First-principles data

Ag3K2Cs7As2I6 (R-3m, No. 166) / HSE06 / calculated bandgap energy 2.3 eV
SiC (silicon carbide) (P-6m2, No. 187) / HSE06 / calculated bandgap energy 1.3 eV; vs measured: SiC (6H, P63mc): band gap = 3.0 eV (298 K)
Bi2Ta5Te2 (P4/mmm, No. 123) / r2SCAN+rVV10 / calculated bandgap energy 0.0 eV
Cu2La2Te3Se (P21, No. 4) / HSE06 / calculated bandgap energy 1.1 eV
V7MnAg7SiF48 (C2/m, No. 12) / HSE06 / calculated bandgap energy 1.8 eV
Ge4Si5O18 (C2, No. 5) / r2SCAN / calculated bandgap energy 5.3 eV
ZrHf3O6 (Cmm2, No. 35) / r2SCAN / calculated bandgap energy 0.0 eV
WFeCoCs3N4 (P-1, No. 2) / HSE06 / calculated bandgap energy 2.0 eV
GaInZnP4H4 (Pc, No. 7) / HSE06 / calculated bandgap energy 2.8 eV
BeMoO4 (beryllium molybdate) (I-4, No. 82) / r2SCAN+rVV10 / calculated bandgap energy 4.5 eV
VO2(OH) (P-1) / r2SCAN+U+rVV10 / calculated bandgap energy 2.2 eV
Cu5Ni11Ba4Cs4SiAs15 (P1, No. 1) / r2SCAN / calculated bandgap energy 0.0 eV
MnRh4Ga3 (Fd-3m) / r2SCAN / calculated bandgap energy 0.0 eV
AuMnTe4 (P21/c, No. 14) / r2SCAN / calculated bandgap energy 0.0 eV
ScCuS2 (P3m1, No. 156) / r2SCAN / calculated bandgap energy 1.1 eV; vs measured: band gap = 2.05 eV (powder, diffuse reflection spectroscopy)
NaAu3Hf2O6 (C2/m) / HSE06 / calculated bandgap energy 2.9 eV
SnSr3F2 (Cmcm, No. 63) / HSE06 / calculated bandgap energy 1.4 eV
MoTh2N3 (Immm, No. 71) / r2SCAN / calculated bandgap energy 0.0 eV
SrGe4O9 (P321) / HSE06 / calculated bandgap energy 5.2 eV
MoLiTe2Cl (R3m, No. 160) / HSE06 / calculated bandgap energy 0.9 eV
HfAg2TeO6 (P-31c, No. 163) / HSE06 / calculated bandgap energy 1.8 eV
AlIn2As3 (C2221, No. 20) / DD-RSH-CAM with spin-orbit coupling / calculated bandgap energy 1.2 eV
Pt3OsSb3As3Te2 (P21, No. 4) / HSE06 / calculated bandgap energy 0.4 eV
La32BTe23 (I-4, No. 82) / r2SCAN+rVV10 / calculated bandgap energy 0.0 eV